Simulation summary

DD-r²SCANH predicts that MgMoN2 [P63/mmc] has a theoretical E_g^dir of 2.252 eV.
PBEsol gives InAl2N3 [P3m1] (uniaxial strain ε = +1% along [0001]) a theoretical E_g^dir of 1.048 eV.
Measurements on unstrained Sr2SnO4 (Cmce) find an optical gap of 4.6 eV (roughly, at an unstated temperature, by optical absorption). DD-r²SCANH gives Sr2SnO4 [P21/m] (in the Sr2GeO4 lattice) a theoretical E_g^dir of 5.941 eV.
evGW0@r²SCAN gives YInGa2N4 [I-4] a theoretical E_g^dir of 2.568 eV.
In the lab, BaO (NaCl type, Fm-3m) shows a smallest direct gap of 3.98 eV (single crystal, 2 K, direct gap at X point). MS-PBEl gives B8 BaO a theoretical E_g^dir of 2.910 eV.
GW (G0W0@HSE06) predicts that GaAlNSb [Cc] has a theoretical E_g^dir of 1.672 eV.
TPSS gives GaBr2I [P63/mmc] a theoretical E_g^dir of 1.369 eV.
WC gives Be2SnSiP4 [I-4] (+3% biaxial strain parallel to (001)) a theoretical E_g^dir of 1.211 eV.
PBEsol gives ordered AlAs0.25Sb0.75 [P3m1] a theoretical E_g^dir of 0.247 eV.
Measurements on unstrained PbTe (rocksalt, Fm-3m) find a smallest direct gap of 0.32 eV (300 K). PBEsol0 predicts that PbTe [P63/mmc] (uniaxial strain ε = +1.6% along [11-20]) has a theoretical E_g^dir of 0.865 eV, an E_strained − E_unstrained of 1.050 meV per atom and a σ_uniaxial (tensile > 0) of 0.617 GPa.
LDA predicts that CIN [R3m] (at 2 GPa) has a theoretical E_g^dir of 3.560 eV.
HSE06 predicts that isokite (CaMgPO4F) (+2.25% shear, axes [100] and [010]) has a theoretical E_g^dir of 7.705 eV.
In experiments on Y2S3 (monoclinic, P21/m), the band gap is 2.58 eV. HSE06 predicts that Y2S3 [Fddd] has a theoretical E_g^dir of 2.819 eV.
Measurements on Lu2SiO5 (monoclinic C2/c) find an optical gap of 6.26 eV (single crystal, 298 K, Ce-doped, unoriented plate, linear extrapolation of absorption edge, optical transmission). r²SCAN gives Lu2SiO5 [C2/c] a theoretical E_g^dir of 5.467 eV.
r²SCAN predicts that Fr2NaTl3Cl6 [Amm2] has a theoretical E_g^dir of 3.427 eV.
TM predicts that Ba3Mg3SbAs2H3 [R3] has a theoretical E_g^dir of 2.061 eV.